Computed values

Calculations on NaS2 (sodium tetrasulfide) (space group #122) with RPBE+D3 yield a mean atomic volume of 23 Å^3/atom. Experiment gives it a volume of 22.62 Å³/atom (diffraction).

Calculations on ZrTi3N4 (space group #12) (uniaxial strain ∥ [001]: +0.75%) with GFN1-xTB (tight binding) yield a mean atomic volume of 9 Å^3/atom.

Calculations on Al3P2As (space group #9) with DFT-PBE yield a mean atomic volume of 22 Å^3/atom.

Calculations on Hf2ZrTiO8 (space group #115) (at a pressure of 1.5 GPa) with DFT-PBE yield a mean atomic volume of 11 Å^3/atom.